DFT results

| crystal | space group | system | experimental value | functional | remark | result |
|---|---|---|---|---|---|---|
| Al3GaN4 | No. 6 | +1.5% biaxial strain in the (001) plane | - | DFT-PBEsol | - | E_strain 5.810 meV/atom; average of the two in-plane principal stresses (tension taken as positive) 5.815 GPa |
| Na4H3F | No. 221 | -0.5% uniaxial strain along [110] | - | PET-OMat-S (machine-learned potential) | - | E_strain 0.055 meV/atom; σ_uniaxial (tensile > 0) -0.264 GPa |
| YGa6 | Pm-3m | - | - | DFT-PBEsol | doubtful: the cell is unstable against strain in DFT | elastic stiffness c11 101.1 GPa; elastic stiffness c12 13.21 GPa; elastic stiffness c44 -22.05 GPa |
| BaCsSb4 | No. 6 | +0.5% biaxial strain in the (100) plane | - | DFT-PBE | - | volume per atom 41.4 Å^3/atom |
| ZrSi7C8 | P3m1 | - | - | DFT (r2SCAN) | - | electron band mass 0.99 m₀ |
| Fe4TiLaSi4 | No. 12 | - | - | r²SCAN+rVV10 | - | density of states N(E) averaged over approximately EF ± 0.2 eV 0.725 states/eV per atom; spin polarisation near the Fermi level -36.72 %; maximum spin magnetic moment on a single atom 1.001 μ_B |
| MoW3Se6Te2 | No. 25 | -1% uniaxial strain along [001] | - | HSE06@PBE | - | calculated direct band gap 1.359 eV |
| HfPtSe4 | C2/m | +1.2% biaxial strain in the (100) plane | - | PBE+D3(BJ) | doubtful | density of states N(E) averaged over approximately EF ± 0.2 eV 0.132 states/eV per atom |
| ZrGeO4 | No. 119 | +1.5% biaxial strain in the (110) plane | - | DFT (r2SCAN) | - | unit cell dimension a 3.822 Å; unit cell dimension c 10.36 Å; density 5.006 g/cc; average nearest-neighbor distance ⟨dNN⟩ 1.937 Å; shortest O nearest-neighbour distance 1.896 Å; first-shell O bond distance (max.) 2.433 Å |
| Ni3Mn5Nb4 | No. 187 | - | - | DFT-PBE | - | unit cell dimension a 4.828 Å; unit cell dimension c 7.805 Å |
| SiO2 | Fd-3m | at 3 GPa | - | DFT-PBEsol | doubtful | hole effective mass (harmonic mean over directions) 1.524 m₀ |
| cubic LaAlO3 | Pm-3m | -0.8% uniaxial strain along [111] | unstrained LaAlO3 (Pm-3m): volume = 11.08 Å³/atom (diffraction) | SCAN | - | volume per atom 10.8 Å^3/atom |
| Ge2Ga2Te5 | No. 164 | - | - | rev-vdW-DF2 | - | unit cell dimension a 4.121 Å; unit cell dimension c 16.62 Å; density 6.269 g/cc; average nearest-neighbor distance ⟨dNN⟩ 2.841 Å; shortest Ge nearest-neighbour distance 2.901 Å; first-shell Ge bond distance (max.) 2.976 Å |
| Al3Ga2InN6 | No. 8 | +1% uniaxial strain along [001] | - | DFT-PBEsol | - | calculated direct band gap 1.899 eV |
| CdMgO2 | No. 166 | - | - | HSE06@PBE | - | calculated energy gap 2.84 eV |
| gahnite (Al2ZnO4) | - | +1.5% biaxial strain in the (001) plane | unstrained Al2ZnO4 (Fd-3m): volume = 9.46 Å³/atom (diffraction) | MACE-MPA-0 (machine-learned potential) | - | volume per atom 9.9 Å^3/atom |
| Nb2KRbO6 | No. 123 | +0.8% uniaxial strain along [001] | - | DFT (r2SCAN) | - | unit cell dimension a 5.676 Å; unit cell dimension c 4.050 Å; density 5.172 g/cc; average nearest-neighbor distance ⟨dNN⟩ 2.177 Å; shortest Rb nearest-neighbour distance 2.838 Å; first-shell Rb bond distance (max.) 2.862 Å |
| GeTiO4 | No. 216 | - | - | DFT (r2SCAN) | doubtful: it includes the strain energy of another functional's geometry | ΔHf -2.44 eV/atom |
| PbGa2CaO6 | No. 148 | at 3 GPa | - | DFT (r2SCAN) | - | unit cell dimension a 5.284 Å; unit cell dimension c 16.45 Å; density 6.045 g/cc; average nearest-neighbor distance ⟨dNN⟩ 2.001 Å |
| Mo8N5 | No. 115 | - | - | PET-OMat-S (machine-learned potential) | - | ΔHf -0.30 eV/atom |
| bulk Janus 3R-MoSSe | - | - | - | PBE+D3(BJ) | - | volume per atom 18.3 Å^3/atom |
| La2Lu2N3F3 | Pm | +1% biaxial strain in the (001) plane | - | DFT (r2SCAN) | - | unit cell dimension a 6.115 Å; cell length b 3.744 Å; unit cell dimension c 6.956 Å; density 7.584 g/cc; average nearest-neighbor distance ⟨dNN⟩ 2.312 Å; shortest La nearest-neighbour distance 2.314 Å |
| TaTiO4 | No. 30 | on the lattice of ScTaO4 | - | DFT-PBEsol | - | average nearest-neighbor distance ⟨dNN⟩ 1.984 Å; ⟨d⟩ from the Ti site to its 6 NNs 2.061 Å |
| Ba3PBi | P-6m2 | - | - | PBE+D3(BJ) | doubtful: the gap is so narrow that the bands may be inverted | hole effective mass (harmonic mean over directions) 0.924 m₀ |
| Sn2GeSiO8 | No. 82 | +1.5% biaxial strain in the (100) plane | - | hybrid DFT (HSE06) | - | calculated energy gap 3.23 eV |
| Cu3ScSe3 | No. 148 | - | - | DFT-PBEsol | - | hole effective mass (harmonic mean over directions) 0.271 m₀ |
| Pd | - | - | C44 = 72 GPa (fcc, 300 K) | DFT-PBE | - | elastic stiffness c44 64.99 GPa |
| GaCo6InN2 | P4/mmm | - | - | DFT-PBEsol | - | volume per atom 10.5 Å^3/atom |
| SnGeSeTe | Pmm2 | +1.5% biaxial strain in the (001) plane | - | DFT (r2SCAN) | without LO-TO splitting | maximum zone-center phonon frequency (no LO-TO splitting) 174 cm-1 |
| Ti2SrBaO6 | No. 123 | +2.4% uniaxial strain along [100] | - | PET-OMAD-S (machine-learned potential) | - | volume per atom 12.3 Å^3/atom |
| SnHfSe4 | No. 10 | - | - | optB88-vdW | - | volume per atom 26.9 Å^3/atom |
| TaAu3Se2Te2 | No. 35 | - | - | DFT-PBEsol | - | bulk modulus K 33 GPa |